IrNa<sub>2</sub>O<sub>3</sub> in C2/m by LAK (remark: without LO-TO splitting) => highest-frequency Γ mode without LO–TO splitting 588 cm⁻¹
B1 FRb by B3LYP (remark: without LO-TO splitting) => highest-frequency Γ mode without LO–TO splitting 138 cm⁻¹; vs lab value: highest zone-centre phonon = 156 cm⁻¹ (far-infrared reflection)